At the HSE06 level, Ir5ZnAl4 (space group P4/mmm) (remark: doubtful: it includes the strain energy of another functional's geometry) shows an enthalpy of formation of -1.04 eV/atom.
At the vdW-DF3-opt2 level, Y2CuPd (space group Fm-3m) (remark: without LO-TO splitting) shows an ω_max(Γ) of 168 cm⁻¹.
At the SevenNet-l3i5 (machine-learned potential) level, GaAlNAs (space group P3m1) shows an enthalpy of formation of -0.36 eV/atom.
According to BEEF-vdW, Fe2CoGe (space group P4/mmm) (+1% biaxial strain in the (100) plane, other dimensions held) has a calculated energy band gap of 0.00 eV.
According to r2SCAN, NaTe (space group R3m) has a V/N of 32.3 Å^3/atom.
According to r2SCAN, Ti4GeSiC2 (space group P-6m2) has a DOS near E_F (about ±0.2 eV) of 0.379 states/eV per atom.
According to HSE06, Cd4SSeTe2 (space group P-42m) (+6.75% shear strain between [001] and [100]) has a calculated energy band gap of 1.21 eV.
At the HSE06 level, ZnSiN2 (space group P3m1) (at 6 GPa) shows a calculated minimum direct band gap of 2.239 eV.
At the r2SCAN level, BaCdBiF (space group P4/nmm) shows an enthalpy of formation of -1.94 eV/atom.
At the BEEF-vdW level, MoN2 (space group P6422) shows a calculated energy band gap of 0.36 eV.
According to vdW-DF2, delta1-MoN has a lowest optical phonon frequency at Γ (imaginary shown as negative) of 417.5 cm⁻¹.
According to r2SCAN, ScAuS2 (space group P3m1) has a hole eff. mass (directional harmonic avg.) of 0.441 mₑ.
At the PBEsol level, Mg2CdZnSe4 (space group P-4m2) shows a lowest optical phonon frequency at Γ (imaginary shown as negative) of 40.13 cm⁻¹, a mean electronic dielectric constant ε_∞ of 5.973, a polarization-averaged long-wavelength refractive index of 2.444 and a birefringence Δn (n_e − n_o) of -0.027.
According to r2SCAN, Pb4SnS4Se (space group R-3m) (+1% biaxial strain in the (0001) plane) has a calculated energy band gap of 0.30 eV.
According to GFN1-xTB (tight binding), Al5As4Sb (space group I-4m2) (-0.5% uniaxial strain along [001]) has a V/N of 22.4 Å^3/atom.
At the PBEsol level, SrAlGaPo4 (space group I222) shows an enthalpy of formation of -0.52 eV/atom.
According to PBEsol, CuZrSn (space group P63mc) has a product of resistivity and electron mean free path in the ab plane of 54.87 10⁻¹⁶ Ω m², a (ρλ)_c of 11.32 10⁻¹⁶ Ω m², a ν_H of 0.257, a longitudinal wave speed c_L in a polycrystal of 5.047 km s⁻¹, a S-wave velocity of the polycrystalline material of 2.887 km s⁻¹ and a θ_D from elastic constants of 362.7 K.
At the r2SCAN level, GaAl3Sb3As (space group Pmm2) shows a V/N of 27.6 Å^3/atom.
Experiment gives AgTlI2 (I4/mcm) at ambient pressure a volume of 33.30 Å³/atom (diffraction). At the PBEsol level, AgTlI2 (space group I4/mcm) (at 4 GPa) shows a V/N of 28.2 Å^3/atom.
According to PBEsol, InAlB2P4 (space group Pmm2) has a S-wave velocity of the polycrystalline material of 4.232 km s⁻¹ and a θ_D from elastic constants of 548.6 K.
At the r2SCAN level, LaCu4In (space group F-43m) (-1% biaxial strain in the (001) plane) shows a density of 8.527 g/cm^3, a mean nearest-neighbor separation of 2.695 Å, a shortest La nearest-neighbour distance of 3.038 Å, a maximum distance from La to its first-shell neighbors of 3.179 Å and a strain component in the direction normal to (001) of 1.154 %.
According to optB88-vdW, TiVGe (space group P4/nmm) (+3.6% shear strain between [001] and [110]) has a DOS near E_F (about ±0.2 eV) of 0.575 states/eV per atom.
At the LDA level, Lu2SSe2 (space group Immm) shows a hole eff. mass (directional harmonic avg.) of 0.309 mₑ, a Hill shear modulus of 34.28 GPa, a Hill Young's modulus E_H of 84.97 GPa, a ν_H of 0.239 and a longitudinal wave speed c_L in a polycrystal of 3.666 km s⁻¹.
At the DD-r²SCANH level, Be2Cd2Se3S (space group Cm) shows a calculated energy band gap of 2.94 eV.